When orthorhombic dicalcium germanide is calculated with HSE06 with spin-orbit coupling, the offset of the lowest direct bandgap above the fundamental bandgap (HSE06 hybrid functional with spin–orbit interaction) is 0.00 eV and the HSE06 band gap reduction due to spin-orbit coupling is 0.01 eV.
When Dy$_{3}$NSe$_{3}$ in Pnma is calculated with r2SCAN+rVV10, without spin-orbit coupling, averaged at 300 K, over all directions, the mean hole effective mass m$_{h}$* is 0.92 m0.
We ran r2SCAN+rVV10 on Dy4PbTe3 in Cmmm and found that its cell volume per atom is 29 Å³ per atom.
When RuSi4P4 in P1 is calculated with HSE, the calculated E$_{g}$^dir is 2.43 eV and the calculated SOC-corrected band gap is 2.21 eV. Experiment gives RuSi4P4 (P1) a band gap of 1.9 eV (powder, diffuse reflectance).
We ran r2SCAN+U on the (310) facet of gadolinium bismuth chromium oxide GdBiCr$_{2}$O$_{8}$ in Imm2 and found that its surface energy per unit area is 0.6 J m⁻².
We ran r2SCAN0 on the barium strontium calcium oxide Ba$_{24}$Sr$_{7}$CaO$_{32}$ in R3m and found that its density is 5.75 g cm⁻³ and its E$_{hull}$ (compound itself excluded from the hull) is 46 meV per atom.
We ran r²SCAN on the scandium tantalum carbide ScTa$_{4}$C$_{4}$ in I4/m and found that its formation enthalpy is -0.8 eV/atom.
We ran r²SCAN on the Pt-Cu-Sn compound Pt$_{2}$CuSn in P4/mmm and found that its cell volume per atom is 16 Å³ per atom.
We ran r2SCAN+rVV10 on the Dy-Zn-Sn compound DyZnSn in P6$_{3}$/mmc and found that its shear modulus G is 52 GPa and its E is 127 GPa.
When the Mn-Al compound Mn$_{5}$Al$_{8}$ in I$\bar{4}$3m is calculated with r²SCAN, the total magnetic moment per atom is 0.0 μB per atom.
When the zirconium tin oxide ZrSnO$_{3}$ in R$\bar{3}$ is calculated with r²SCAN, the formation enthalpy is -2.7 eV/atom.
We ran r²SCAN on the (02$\bar{1}$) facet of nickel platinum silicide Ni$_{7}$PtSi$_{8}$ in P$\bar{1}$ (non-spin-polarized) and found that its WF is 4.9 eV.
We ran r²SCAN on Ca5VO6 in C2/m and found that its density is 3.69 g cm⁻³, its E$_{hull}$ (compound itself excluded from the hull) is 35 meV per atom and its cohesive energy is 5.71 eV/atom.
We ran r2SCAN+rVV10 on SrScPt in P4/nmm and found that its formation enthalpy is -0.9 eV/atom.
When the (211) surface of LaNi2In2 in I4/mmm (no spin) is calculated with r2SCAN+rVV10, the surface energy per unit area is 1.2 J m⁻².
When Dy2NPb in P6_3/mmc is calculated with r²SCAN, the bulk elastic modulus is 98 GPa.
When the (001) surface of RbZn4As3 in P4/mmm is calculated with the study of adsorption in HSE06 (starting from r2SCAN's structures) (remark: at this coverage), the energy of hydrogen adsorption with the Heyd–Scuseria–Ernzerhof (HSE06) functional is 1.628 eV and the HSE06-calculated ΔE_H* − ΔE_CO* is 1.73 eV.
We ran r²SCAN on Ta$_{4}$CN in P$\bar{3}$m1 and found that its density is 15.28 g cm⁻³, its E$_{hull}$ (compound itself excluded from the hull) is 58 meV per atom, its cohesive energy is 8.19 eV/atom and its density of states at the Fermi energy is 0.38 per eV per atom.
When the (151) facet of titanium niobium boride TiNbB$_{3}$ in Cmcm is calculated with r²SCAN, the surface energy per unit area is 3.2 J m⁻².
When the (001) surface of Zr8C4O3 in C2/m is calculated with GGA-PBEsol, the surface energy per unit area is 1.7 J m⁻².
We ran r²SCAN on the (010) facet of Mn-Pd compound MnPd$_{2}$ in Cmmm and found that its surface energy per unit area is 1.7 J m⁻².
We ran r2SCAN0 on the scandium hafnium oxide ScHf$_{7}$O$_{16}$ in Fm$\bar{3}$m and found that its density is 10.06 g cm⁻³ and its E$_{hull}$ (compound itself excluded from the hull) is 153 meV per atom.
We ran PBE0 on GeSi2O6 in C2 and found that its formation enthalpy is -2.5 eV/atom.
When NaLiCO3 in P-62m is calculated with r²SCAN, the formation enthalpy is -1.9 eV/atom.
When SnGaSbO$_{6}$ in P4$_{2}$nm is calculated with r²SCAN, the density is 6.70 g cm⁻³, the E$_{hull}$ (compound itself excluded from the hull) is -6 meV per atom and the cohesive energy is 4.68 eV/atom.
When the zirconium zinc germanide ZrZn$_{2}$Ge$_{2}$ in Cmcm is calculated with r²SCAN, the bulk elastic modulus is 109 GPa.
We ran GGA-PBEsol on the yttrium rhodium germanide YRh$_{2}$Ge$_{2}$ in I4/mmm and found that its formation enthalpy is -0.9 eV/atom.
When the (0001) facet of calcium zirconium nickel arsenide CaZrNi$_{2}$As$_{2}$ in P6$_{3}$/mmc (non-spin-polarized) is calculated with r2SCAN+rVV10, the WF is 2.3 eV.
We ran r²SCAN on CuGeSbSe in R3m and found that its total magnetic moment per atom is 0.0 μB per atom.
We ran HSE on In$_{4}$CdSb$_{4}$Se in R3m and found that its calculated E$_{g}$^dir is 0.30 eV.
We ran r2SCAN+rVV10 on Ba$_{3}$SeO$_{6}$ in R$\bar{3}$ and found that its total magnetic moment per atom is 0.0 μB per atom.
When the Al3O7SmSr (331) surface in Cmm2 is calculated with r²SCAN, the surface energy per unit area is 1.5 J m⁻².